Calculated properties

Mn2GeO4 (Fd-3m) / r²SCAN+U / cell volume per atom 11 A^3/atom
Bi2AcO4Br (P4/mmm) / r²SCAN+rVV10 / net spin moment 0.0 Bohr magnetons per atom
SnClF (R-3) / r²SCAN+rVV10 / cell volume per atom 23 A^3/atom; vs experiment: SnClF (Pnma): volume 22.59 Å³/atom (diffraction)
RbFeO2 (I-42d) / hybrid DFT (HSE06) / maximum local magnetic moment 3.72 μB / volume magnetization μ0M 0.00 T / lowest energy among non-FM spin configurations, referenced to FM -319 meV per magnetic atom; vs experiment: RbFeO2 (Pbca): ordered moment 3.925 μB (for Fe, neutron powder diffraction)
YPd2Cd (Fm-3m) / DFT (PBE) / formation enthalpy -0.7 eV atom⁻¹
Li2TcBr6 (C2/m) / r²SCAN+rVV10 / maximum local magnetic moment 1.97 μB / volume magnetization μ0M 0.00 T / unsigned degree of spin polarisation at EF 0.0 % / lowest energy among non-FM spin configurations, referenced to FM -6 meV per magnetic atom
Ce3Al2Si4 (Amm2) / DFT (PBE) / net spin moment 0.3 Bohr magnetons per atom
Co3S2 (R32) / DFT (r2SCAN) / mass per unit volume 6.07 g/cm3 / E_coh 4.18 eV atom⁻¹ / DOS at EF 0.535 per eV per atom